{"compound": "alpha-HgI2", "system": "+1.2% (001) biaxial strain", "method": "LDA (VWN)", "theoretical band gap [eV]": 0.84, "experiment": "unstrained HgI2 (tetragonal, P42/nmc): band gap = 2.13 eV (300 K, direct)"}
{"compound": "Ca3SrS", "space_group": "No. 221", "method": "PBE", "bulk modulus [GPa]": 26}
{"compound": "YZnIn", "space_group": "No. 74", "system": "-3% strain applied along the [010] axis", "method": "PBE", "density of states within about 0.2 eV of the Fermi level [states/eV per atom]": 0.863, "energy relative to the unstrained cell [meV/atom]": 6.859, "uniaxial stress, positive in tension [GPa]": -2.974}
{"compound": "Au3Sn2Cu2Al2", "space_group": "No. 156", "method": "SevenNet-0 (machine-learned potential)", "lowest optical phonon at the zone centre (negative if imaginary) [cm⁻¹]": 22.25}
{"compound": "MoCo2", "space_group": "No. 227", "method": "PBEsol", "remark": "doubtful: it includes the strain energy of another functional's geometry", "formation energy [eV per atom]": 0.01}
{"compound": "Ti8Si5Ge3", "space_group": "No. 6", "method": "PBEsol", "volume [Å³ per atom]": 15.3}
{"compound": "Ti2IrPdSi4", "space_group": "No. 6", "method": "PET-OMat-S (machine-learned potential)", "bulk modulus [GPa]": 147}
{"compound": "ε-FeSi-type NiSi", "method": "r2SCAN", "formation energy [eV per atom]": -0.37, "experiment": "NiSi (Pnma): formation enthalpy = -86.3 kJ/mol"}
{"compound": "HfZr7N8", "space_group": "No. 12", "system": "-0.75% (001) biaxial strain", "method": "PBEsol", "longest distance from Zr to its first shell of neighbours [Å]": 2.294, "strain normal to the (001) plane [%]": 0.661}
{"compound": "B4N3Sb", "space_group": "No. 25", "method": "r2SCAN", "density of states within about 0.2 eV of the Fermi level [states/eV per atom]": 0.121}
{"compound": "Mg3Mn3CrO8", "space_group": "C2/m", "method": "PBE+U", "formation energy [eV per atom]": -2.44}
{"compound": "2H-WTe2", "system": "+1.6% (0001) biaxial strain", "method": "rev-vdW-DF2", "volume [Å³ per atom]": 26.1}
{"compound": "In2Al4NSb5", "space_group": "P3m1", "method": "PBEsol", "theoretical band gap [eV]": 0.00}
{"compound": "Mg2CdCaSe4", "space_group": "No. 8", "system": "+3% equibiaxial strain in (001), other strain components zero", "method": "GLLB-SC", "hole mass (harmonic mean over directions) [m_e]": 0.922}
{"compound": "ZrC", "space_group": "Fm-3m", "system": "on the lattice of TaC", "method": "PET-OMAD-S (machine-learned potential)", "remark": "without LO-TO splitting", "highest zone-center phonon [cm⁻¹]": 567}
{"compound": "Ru8CuAl7", "space_group": "I4/mmm", "system": "+1.5% biaxial strain in the (001) plane", "method": "r2SCAN", "lattice constant a [Å]": 8.552, "lattice constant c [Å]": 5.863, "density [g/cm³]": 8.218, "mean distance to the nearest neighbour [Å]": 2.581, "shortest distance from Al to its first shell of neighbours [Å]": 2.590, "longest distance from Al to its first shell of neighbours [Å]": 2.612}